r²SCAN+U gives AgMnF6 [P-1] a calculated density of 4.53 g cm⁻³ and an energy above the lowest-energy combination of other phases of -54 meV per atom.
r2SCAN predicts that Dy4Hg [I4/mmm] has a shear modulus of 25 GPa and a Young's modulus of elasticity of 65 GPa.
r²SCAN+U gives LiLa2MoO6 [P21/c] a calculated density of 6.27 g cm⁻³ and an energy above the lowest-energy combination of other phases of -1 meV per atom.
r²SCAN, against HSE06's band edges gives a substitutional Si impurity at the Se site (Si_Se) in Cu3POSe3 [Cm] a defect acceptor level above the valence band edge of 0.75 eV and a depth of the defect's deepest level from the nearer band edge of 0.52 eV.
DD-RSH-CAM with spin-orbit coupling gives SiAs4Se8 [P-4] a computed energy by which the lowest direct gap exceeds the band gap with the DD-RSH-CAM functional of 0.19 eV.
r2SCAN predicts that the (110) surface of LiBO2 [I-42d] has an electron affinity χ from a semilocal functional of -0.76 eV and a depth of the valence band maximum below the vacuum level in semilocal DFT of 7.36 eV.
r²SCAN+rVV10 predicts that the (001) surface of Mg2Hg2CdSe5 [I-4m2] (remark: may be polar) has a specific surface energy of 1.34 J/m².
r²SCAN+rVV10 predicts that the (110) surface of NbTe4 [P4/mcc] has a WF of 4.00 eV.
r2SCAN predicts that Mn5GeSi2 [Cmcm] has a net spin moment of 1.79 μB per atom.
When BiCd2VO6 (Cmc21) is measured, the band gap is 2.78 eV (powder, 295 K, diffuse reflectance). HSE06 gives BiCd2VO6 [Cmc21] a computed band gap of 3.56 eV.
the study of a defect (r²SCAN, against HSE06's band edges) gives interstitial Ga in Cu2GeO3 [Cc] a ΔEf of the defect at midgap under optimal growth conditions for its formation of 3.63 eV and an interstitial formation energy at mid-gap (elemental reference) of 0.67 eV.
PBEsol gives Zr5Ga2C3(01-15) surface [R-3m] a specific surface energy of 2.05 J/m².
r2SCAN gives Pb2Pa2O7 [Fd-3m] an ion-clamped dielectric constant (r²SCAN) of 5.26.
HSE06+D3 predicts that Ho(OH)2Br [P2_1/m] has an E_form of -2.19 eV/atom.
r2SCAN predicts that the (0001) surface of Er2Zr3Sn4 [P63/mcm] has a specific surface energy of 1.14 J/m².
r2SCAN gives LaMgGeSi [I4_1/amd] an E_form of -0.69 eV/atom.
r2SCAN gives Ti8N5 [P-4m2] a bulk elastic modulus of 220 GPa.
a hydrogen-like model (on r²SCAN's band mass) gives interstitial Ga in Cd2Ta2O7 [Fd-3m] (remark: a hydrogen-like estimate) a donor level below the CBM of 0.00 eV.
HSE06 predicts that Pb3GeSe4 [Pm-3m] has a computed direct gap Eg^dir of 0.24 eV and a computed Eg (with SOC) of 0.00 eV.
the study of adsorption in HSE06 (starting from r²SCAN's structures) predicts that LiCu3(021) surface [Cmmm] has a HSE06 adsorption energy of COOH of -1.24 eV, a HSE06 adsorption energy of HCOO of -2.12 eV and an adsorption energy of COOH relative to that of HCOO at the HSE06 level of 0.874 eV.
Measurements on CuInSnS4 (cubic, Fd-3m) find a density of 4.906 g/cm³ (calculated from X-ray cell). r2SCAN predicts that CuInSnS4 [I-4] has a calculated density of 4.25 g cm⁻³, an energy above the lowest-energy combination of other phases of 45 meV per atom and an atomisation energy per atom of 3.60 eV/atom.
r2SCAN gives LaNiP [P6_3/mmc] a bulk elastic modulus of 113 GPa.
Measurements on K4CdV5O15Cl (P4) find a volume of 16.97 Å³/atom (diffraction). r2SCAN gives K4CdV5O15Cl [P4] a cell volume per atom of 17.0 Å³/atom.
G0W0 for the filled bands (from r²SCAN, with r²SCAN's spin-orbit coupling) predicts that Ca2SbH [P4/nmm] has a computed QP gap at the G0W0 level of 1.45 eV, an upper valence bandwidth (G₀W₀) of 2.89 eV and a computed difference between the band gap and the upper valence bandwidth, Eg − Wv (G0W0) of -1.45 eV.
HSEsol predicts that In2Se2S [I4_1md] has a cell volume per atom of 33.0 Å³/atom.
HSE06 (on a learned potential's structures, which DFT didn't relax again where its forces were small, with any size correction from that potential's own relaxations, and in HSE06's lattice) predicts that Sr3CaMn3TiO12 [Pma2] (remark: here with no correction for the supercell's size) has an activation energy for oxygen migration by the vacancy mechanism along the most favourable path, calculated with HSE06 of 0.61 eV.
r2SCAN gives Sr5Al9 [R-3m] a net spin moment of 0.00 μB per atom.
the study of a defect (r²SCAN, against HSE06's band edges) predicts that Al in an interstitial position (Al_i) in β-FeP4 [C2/c] has a ΔEf of the defect at midgap under optimal growth conditions for its formation of 4.35 eV and an interstitial formation energy at mid-gap (elemental reference) of 3.09 eV.
r²SCAN+U predicts that Nd8Cr7RhO24(02-3) surface [P-1] (remark: 4f levels left out) has a valence band maximum below the vacuum level of 5.02 eV.
r2SCAN predicts that Y2Ni9Ga [Cmmm] has a computed band gap of 0.00 eV.
r2SCAN gives Sr12YCu12Sc11Se36 [C2/m] a calculated density of 5.28 g cm⁻³, an energy above the lowest-energy combination of other phases of 1 meV per atom and an atomisation energy per atom of 4.59 eV/atom.
r²SCAN+rVV10 gives MgHg2Se3(010) surface [Imm2] an electron affinity χ from a semilocal functional of 5.59 eV and a depth of the valence band maximum below the vacuum level in semilocal DFT of 6.08 eV.